Calculated properties

compound	space group	system	theory	cell volume per atom [Å³/atom]	observed
Pd5Pt3As2Te14	P-3m1	-	r2SCAN	24.5	-
Cs11Be3Ge4F13	R3	-	r2SCAN	26.2	-
MoCuIn26P26	R3m	-	r2SCAN+rVV10	24.9	-
Sr3O2Te	Immm	-	r2SCAN+rVV10	23.7	-
In3O2(OH)4F	P21/m	-	HSE06+D3	10.2	-
Rb4MgCl6	R-3c	-	r2SCAN+rVV10	30.2	-
Cs2SnSe3	C2/m	-	r2SCAN+rVV10	39.4	volume = 41.20 Å³/atom (diffraction)
Co3Ni	Pm-3m	-	r2SCAN	10.7	-
TaNb2AuC2S	R3m	-	r2SCAN	14.2	-
hexagonal Co3N	-	-	r2SCAN	9.7	-
W2Be3Si	P63/mmc	-	SCAN	10.8	-
ordered In0.125Al0.875Sb	C2	-	r2SCAN+rVV10	29.8	-
SrZnSi	P-6m2	-	r2SCAN	23.9	-
Mg13Cd4Al12	I-43m	-	PBEsol	19.8	-
GaSn2Bi	I-42d	-	r2SCAN+rVV10	33.3	-
Ag2O3	Fdd2	-	r2SCAN	12.5	volume = 12.36 Å³/atom (diffraction)
rutile-type SiO2	-	-	r2SCAN	7.8	volume = 7.79 Å³/atom (diffraction)
Li2BeO2	I-42d	-	r2SCAN	7.7	-
La2MgSiO6	R-3	-	HSEsol	10.8	-
Ta7B2C6	Immm	-	r2SCAN	10.6	-
Lu4SeSI4	R-3m	-	r2SCAN+D4	29.0	-
Ta2W2Co2PbSn	Cmcm	-	r2SCAN	18.8	-
ordered Mg0.8Cd0.2S	I4/m	-	HSE06+D3	17.3	-
IrTaO5	Cc	-	r2SCAN	11.4	-
LuTiSi	P4/nmm	-	r2SCAN	19.4	-
V3AgZn2	Cmme	without spin polarization	r2SCAN	14.1	-
SrGa2O4	Pnma	-	r2SCAN	11.0	SrGa2O4 (P21/c): volume = 14.42 Å³/atom (diffraction)
In2(CN2)3	P6322	-	r2SCAN	14.0	-
Hf3AlC2	P-3m1	-	LDA	14.1	-
ordered Mg0.3Zn0.7F2	Cmmm	-	r2SCAN	11.3	-
Bi3PtGe2O11	Pc	-	r2SCAN	11.7	-
Pt5Si4	P-3m1	-	r2SCAN	16.1	-